Calculated properties

formula  space group  case  experiment  method  remark  result
trigonal InAlSb₂  #156  neutral aluminum-on-indium antisite (site 1 of 3), 36-atom cell  -  r²SCAN  -  computed maximum gap around the Fermi energy 0.938 eV; computed highest occupied to lowest unoccupied eigenvalue gap 0.938 eV
AuBe  P213  (001) surface, 7.0 Å film  -  RPBE  -  work function Φ 4.14 eV
orthorhombic FeNiB  #46  -  -  SevenNet-0 (machine-learned potential)  -  enthalpy of formation -0.29 eV per atom
TiTaC2  P4/mmm  Mn substituting for Ti, 1 in 8  -  PBEsol  -  density of states within about 0.4 eV of the Fermi energy 0.344 states/eV per atom; spin polarisation in the vicinity of the Fermi level 0.88 %; net magnetic moment of the simulation cell (spin only) 1.417 μB; largest local magnetic moment (spin contribution) 1.811 μB
tetragonal Hf₄N₃  #139  -  -  r²SCAN  -  density of states within about 0.2 eV of the Fermi energy 0.419 states/eV per atom
orthorhombic Sr₂PdO₃  #71  neutral oxygen vacancy (next to 1 Pd), under +3.6% of biaxial strain in the (001) plane, 30-atom cell, from the pure elements  -  vdW-DF  doubtful: it includes the strain energy of another functional's geometry  defect formation enthalpy ΔHf 3.74 eV
anti-CdI2-type dititanium oxide(101̄0)  -  7.7 Å film  -  PBE  -  work function Φ 3.59 eV
tetragonal La₂Y₂ScAl₃O₁₂  #81  -  -  MACE-MPA-0+D3(BJ) (machine-learned potential)  -  cell volume per atom 11.1 A^3/atom
rhombohedral Mn₃IrN  #166  -  -  PBEsol  not the ground state  magnetization M 1.69 Bohr magnetons per atom
WN  P63mc  (10-10) surface, 7.5 Å film  -  r²SCAN  -  density of states within about 0.4 eV of the Fermi energy 0.528 states/eV per atom
silicon dioxide  -  (100) thin film, about 8 Å thick, with Se for the outermost O  -  PBEsol  -  computed band gap Eg 0.00 eV
trigonal Mo₂SSe₃  #156  antimony-for-selenium substitution (site 1 of 3), 1 in 12  -  r²SCAN+D3(BJ)  doubtful: the moment doesn't fit the electron count, so bands are partly filled on this k-mesh  net magnetic moment of the simulation cell (spin only) 0.876 μB; largest local magnetic moment (spin contribution) 0.118 μB
trigonal GaAl₅As₆  #156  silicon-for-aluminum substitution (site 4 of 5), 5% Si  -  r²SCAN  -  cell parameter a 4.012 Å; unit-cell parameter c 19.59 Å; mean distance between the dopant and its 4 nearest neighbours 2.415 Å; change in cell volume per atom -0.410 %
filled skutterudite LaOs₄As₁₂  -  neutral arsenic vacancy, 34-atom cell, from the pure elements  -  r²SCAN  -  defect formation enthalpy ΔHf 3.06 eV
tetragonal Zn₂LaCAs  #99  -  -  PBE  -  cell parameter a 4.046 Å; unit-cell parameter c 5.912 Å; mass per unit volume 6.117 g cm⁻³; average nearest-neighbor distance 2.315 Å; average distance between As and its 8 nearest neighbours 2.914 Å
orthorhombic HfGe₂TiO₈  #21  -  -  MACE-MPA-0 (machine-learned potential)  -  enthalpy of formation -2.56 eV per atom
triclinic HfZrN₂  #2  lead-for-zirconium substitution, 1 in 8  -  PET-OMat-S (machine-learned potential)  -  energy of substitution 6.46 eV
Hf₂ZrSe₂S₃Te  -  ultrathin sheet  -  LDA  doubtful: it includes the strain energy of another functional's geometry  ΔE_mix vs. isostructural 2D Hf₂ZrS₅Te and 2D Hf₂ZrSe₅Te -2.112 meV/atom
monoclinic HfZr₂N₃  #11  -  -  PBE  -  density of states within about 0.4 eV of the Fermi energy 0.312 states/eV per atom
cubic RuVF₆Cl₂  #225  iron-for-ruthenium substitution, 1 in 4  -  PBE  doubtful: the cells may be in different spin or electronic states, so their differences needn't come from the stated change  energy of substitution -3.49 eV
Hf2TiS3Se3  Cm  sheet, 1 layer  -  HSEsol  -  computed lowest direct band-gap energy E_dir 1.011 eV
orthorhombic ScVSi₂(010)  #26  10.1 Å film  -  PET-OMat-S (machine-learned potential)  -  surface energy σ 1.60 J m-2
HfTiO4  Pmma  Nb substituting for Ti, 1 in 4  -  PBE  -  energy of substitution 1.26 eV
trigonal vanadium diselenide  #164  neutral vanadium vacancy, under +1.5% of biaxial strain in the (0001) plane, 24-atom cell, V-rich  -  SevenNet-0 (machine-learned potential)  doubtful: it includes the strain energy of another functional's geometry  defect formation enthalpy ΔHf 2.91 eV
monoclinic Al₂Cu  #10  indium-for-aluminum substitution (next to 8 Al and 4 Cu), 1 in 24  -  PBE  -  density of states within about 0.4 eV of the Fermi energy 0.313 states/eV per atom
monoclinic Mg₂CdZnS₃O  #6  -  -  PBEsol  -  average distance between O and its 4 nearest neighbours 2.128 Å; average distance between S and its 4 nearest neighbours 2.408 Å
titania  -  (001) thin film, about 9 Å thick, with Se for the outermost O  -  PBEsol  -  ionization energy 6.66 eV
antiperovskite La3InN  Pm-3m  -  volume 26.96 Å³/atom (diffraction)  PBEsol  -  cell volume per atom 26.0 A^3/atom
tetragonal lithium tetraselenophosphate  #121  -  -  TPSS  -  me* 1.09 m_0
perovskite barium zirconium sulfide  #62  -  -  PET-OMAD-S (machine-learned potential)  -  enthalpy of formation -1.89 eV per atom
HfTaSi  Fmmm  -  -  PBE  -  enthalpy of formation -0.64 eV per atom
triclinic Sb₈Se₅STe₆  #1  -  -  PBE+D3(BJ)  -  cell parameter a 8.251 Å; cell parameter along the b axis 8.263 Å; unit-cell parameter c 10.06 Å; mass per unit volume 6.230 g cm⁻³; average nearest-neighbor distance 2.850 Å; mean interlayer d-spacing 9.772 Å